{"compound": "Be2SSe", "space_group": "P-4m2", "method": "optPBE-vdW", "atomic volume [Å³/atom]": 16.1}
{"compound": "CuMoO4-III", "space_group": "P-1", "method": "HSE12", "remark": "not the ground state", "atomic volume [Å³/atom]": 11.3, "experiment": "volume 11.13 Å³/atom (diffraction)"}
{"compound": "InAlN2", "space_group": "#160", "system": "biaxial ε∥ = +0.8%, (10-10) plane", "method": "DFT (PBEsol)", "atomic volume [Å³/atom]": 13.0}
{"compound": "ZrCo2BSi", "space_group": "I4mm", "method": "DFT-LDA", "atomic volume [Å³/atom]": 11.3}
{"compound": "SrIrRhSe6", "space_group": "P312", "method": "DFT (PBEsol)", "atomic volume [Å³/atom]": 23.0}
{"compound": "GaSH", "space_group": "#1", "method": "r²SCAN+D3(BJ)", "atomic volume [Å³/atom]": 18.8}
{"compound": "Ti4Cu", "space_group": "#139", "method": "SevenNet-l3i5 (machine-learned potential)", "atomic volume [Å³/atom]": 16.3}
{"compound": "WMnRuAl", "space_group": "F-43m", "method": "r2SCAN meta-GGA", "atomic volume [Å³/atom]": 13.3}
{"compound": "SrAl2Te2Se2", "space_group": "#30", "method": "r2SCAN meta-GGA", "atomic volume [Å³/atom]": 30.6}
{"compound": "In2AlSb3", "space_group": "Cm", "method": "vdW-DF3-opt1", "atomic volume [Å³/atom]": 25.9}
{"compound": "V2SiMoC4", "space_group": "#156", "system": "biaxial ε∥ = -1%, (0001) plane", "method": "DFT (PBEsol)", "atomic volume [Å³/atom]": 11.2}
{"compound": "NiAlGe", "space_group": "#216", "system": "under 16 GPa pressure", "method": "AM05", "atomic volume [Å³/atom]": 13.1}
{"compound": "GeSi3", "space_group": "R-3", "system": "+0.5% uniaxial strain along [0001]", "method": "DFT (PBEsol)", "atomic volume [Å³/atom]": 18.6}
{"compound": "HgZn5Se2Te4", "space_group": "#156", "method": "Stillinger-Weber (force field)", "atomic volume [Å³/atom]": 27.3}
{"compound": "Ge3Sn2SeTe4", "space_group": "I4mm", "method": "r²SCAN+SOC", "atomic volume [Å³/atom]": 28.9}
{"compound": "NiAu2CuSn2", "space_group": "#71", "system": "under 16 GPa pressure", "method": "vdW-DF", "atomic volume [Å³/atom]": 17.0}